DFT results

## IrOBr [Pmmn]
r²SCAN+D3(BJ) results
volume per atom: 18 Å³/atom

## WCo5Pd2 [Fmmm]
PBEsol results
volume per atom: 12 Å³/atom

## Zr6NO [R-3]
PBEsol results
ρ_calc: 6.827 g/cm^3
average nearest-neighbour interatomic distance: 2.234 Å
lattice constant a: 5.597 Å
c lattice constant: 15.53 Å
average distance from the Zr site to its 2 nearest neighbors: 2.245 Å

## In3GaSb4 [I-42m], under uniaxial strain of -2% in the [110] direction
HSEsol results
calculated Eg^dir: 0.172 eV

## LuCuO3 [Pbcm], shear strain of +2.25% between the [010] and [001] directions
PBEsol results
hole effective mass (harmonic mean over directions): 1.110 m_0
50th-percentile optical transition energy: 2.309 eV
E_strained − E_unstrained: 1.167 meV per atom
shear stress component: 1.430 GPa

## Ba2SrRhSe6 [Fm-3m]
LAK results
net magnetic moment μ: 0.3 Bohr magnetons per atom

## CoIrNi2Si4 [Pmm2]
PBEsol results
volume per atom: 12 Å³/atom

## lanthanum ferrite [R-3c]
r2SCAN results
average DOS within approximately ±0.2 eV of the Fermi level: 0.210 states/eV per atom
spin polarisation near the Fermi level: -16.93 %
maximum local spin moment: 4.099 μB
measured: LaFeO3 (orthorhombic perovskite, Pnma): ordered moment = 4.6 μB (for Fe)

## Hf3Ru2Fe [P4/mmm], 12 GPa
PBEsol results
lattice constant a: 3.118 Å
c lattice constant: 9.326 Å
ρ_calc: 14.53 g/cm^3
average nearest-neighbour interatomic distance: 2.688 Å
mean first-shell distance ⟨R⟩ for the Hf site: 2.833 Å

## TiHfTaSe6 [P3m1]
HISS results
calculated energy band gap: 0.0 eV

## Sr2LiAgIn4Pb2 [Amm2]
PET-OMat-S (machine-learned potential) results
remark: without LO-TO splitting
highest-frequency Γ mode without LO–TO splitting: 398 cm-1

## Cs2NiCl5 [P4/mmm]
r²SCAN+rVV10 results
ΔHf: -1.7 eV per atom